* cubic SiAs2: r2SCAN+D4 a 6.026 Å; vs observed: a = 6.023 Å (diffraction)
* spinel ZnFe2O4 (Fd-3m): DFT (PBE) atomic volume 11 Å3/atom; vs observed: volume 10.74 Å³/atom (diffraction)
* braunite Mn7SiO12: SCAN heat of formation -2.2 eV atom⁻¹; vs observed: formation enthalpy -4261 kJ/mol (braunite, powder, 298.15 K, phase equilibrium with third-law analysis)
* Ta4AlC3 (P63/mmc): DFT-LDA incompressibility 262 GPa; vs observed: bulk modulus 261 GPa (powder, anvil cell compression)
* spessartine (Mn3Al2Si3O12): r2SCAN+D3 (remark: D3 may have made this false) modulus of elasticity in shear (isotropic) 95.9 GPa, Young's modulus of a randomly oriented polycrystal 245 GPa, isotropic transverse contraction ratio 0.277, elastic constant C11 316 GPa, elastic constant C12 117 GPa, elastic constant C13 117 GPa; vs observed: shear modulus 96.3 GPa (Brillouin scattering), Poisson's ratio 0.274 (garnet, 298 K, Hill average from single-crystal constants, resonance), C11 309.5 GPa (spessartite, garnet, single crystal, 298 K, 95 mol% spessartite), C12 113.5 GPa (spessartite, garnet, single crystal, 298 K, 95 mol% spessartite)
* La3CuO2S3 (Pnma): vdW-DF3-opt2 a 13.976 Å, unit cell dimension b 3.916 Å, lattice parameter c 12.446 Å; vs observed: a = 14.032, b = 3.934, c = 12.521 Å (diffraction, on the paper's own axes)
* tetragonal SrMoO4: r2SCANh calculated band gap E_g 5.1 eV
* K2AgIn3Se6 (C2/c): revPBE+D3 heat of formation -0.7 eV atom⁻¹
* chalcopyrite AgGaS2: DFT (PBE) modulus of elasticity in shear (isotropic) 21.2 GPa, Young's modulus of a randomly oriented polycrystal 56.9 GPa, isotropic transverse contraction ratio 0.343, elastic constant C11 81.2 GPa, elastic constant C12 52.1 GPa, elastic constant C13 51.4 GPa; vs observed: shear modulus 19 GPa, Young's modulus 52 GPa, Poisson's ratio 0.37, C11 87.9 GPa (chalcopyrite, Brillouin scattering), C12 58.4 GPa (tetragonal, single crystal, 298 K), C13 59.2 GPa (tetragonal, single crystal, 298 K)
* Bi2Ga4O9 (Pbam): optB86b-vdW elastic constant C33 201 GPa, elastic constant C44 61.5 GPa, elastic constant C66 69.8 GPa
* Eu (Im-3m): DFT (PBE) longitudinal acoustic velocity (v_L) 2.08 km s⁻¹, shear-wave speed 1.20 km s⁻¹, Debye temperature (Θ_D) 106 K; vs observed: Eu (bcc, Im-3m): Debye temperature 127 K
* spinel Sn3N4: LAK elastic constant C33 278 GPa, elastic constant C44 140 GPa, elastic constant C66 140 GPa
* CsYHgSe3 (Cmcm), based on the r²SCAN-rVV10 crystal structure: hybrid DFT (HSE06) calculated band gap E_g 2.4 eV; vs observed: optical gap 2.54 eV (orthorhombic, single crystal, (001) face)
* fersmite (CaNb2O6), at the r2SCAN geometry: G₀W₀@r2SCAN calculated minimum direct band gap 5.89 eV
* rock-salt AgCl (Fm-3m): DFT (PBE) heat of formation -0.4 eV atom⁻¹; vs observed: formation enthalpy -127 kJ/mol (298.15 K)
* calcite-type GaBO3 (R-3c): DFT (PBEsol) calculated minimum direct band gap 4.13 eV
* VAu2 (Cmcm): LAK atomic volume 18 Å3/atom; vs observed: volume 15.93 Å³/atom (diffraction)
* α-SnS: r2SCAN+D3 a 11.165 Å, unit cell dimension b 3.949 Å, lattice parameter c 4.458 Å; vs observed: a = 4.329 Å (orthorhombic, a, setting, XRD, on the paper's own axes)
* CaSnO3 (Pnma): r2SCAN+D4 incompressibility 169 GPa; vs observed: bulk modulus 163 GPa (high-pressure diffraction)
* TmIn3 (Pm-3m): DFT (r2SCAN) a 4.574 Å; vs observed: a = 4.561 Å (ordered Cu3Au type)
* chalcopyrite AgGaSe2, at the r2SCAN geometry: LC-ωPBE calculated band gap E_g 5.9 eV; vs observed: band gap 1.85 eV (chalcopyrite)
* EuPd2Si2 (I4/mmm): DFT (PBE) (remark: the same as without the splitting, since it is a metal in PBE) ω_max(Γ) with LO-TO splitting 354 cm-1
* NbNi3 (Pmmn): DFT (r2SCAN) a 4.216 Å, unit cell dimension b 5.062 Å, lattice parameter c 4.512 Å; vs observed: a = 4.25, b = 5.11, c = 4.54 Å (diffraction, on the paper's own axes)
* ordoñezite (ZnSb2O6): r2SCAN+D3 atomic volume 11 Å3/atom; vs observed: volume 11.19 Å³/atom (diffraction)